DFT results

At the DFT-PBEsol level, CNNbV (space group No. 25) shows an average volume per atom of 11.3 Å³ per atom.

At the PET-MAD-S 1.6 (machine-learned potential) level, Ge2Si (space group I-4m2) (+2% biaxial strain in the (110) plane) shows an average volume per atom of 22.4 Å³ per atom.

According to MACE-MPA-0 (machine-learned potential), SrZn2Sb2 (strontium zinc antimonide) (space group No. 164) (pressurized to 1 GPa) has an average volume per atom of 27.3 Å³ per atom. Experimentally, SrZn2Sb2 (P-3m1) at ambient pressure has a volume of 27.06 Å³/atom (diffraction).

At the CHGNet 0.3.0 (machine-learned potential) level, cubic argentous oxide (space group No. 224) shows an average volume per atom of 19.1 Å³ per atom. Experiment gives it a volume of 17.50 Å³/atom (diffraction).

According to DFT (r2SCAN), TaW2Mo2C5 (tantalum tungsten molybdenum carbide) (space group No. 187) has an average volume per atom of 10.6 Å³ per atom.

At the SevenNet-0 (machine-learned potential) level, Cd2S3Se2Zn3 (space group No. 160) shows an average volume per atom of 23.9 Å³ per atom.

At the DFT (LDA) level, Si4C3Ge (space group Amm2) shows an average volume per atom of 12.2 Å³ per atom.

According to DFT-PBEsol, the Ta-W-Mo-Ru compound TaWMoRu (space group No. 216) has an average volume per atom of 15.4 Å³ per atom.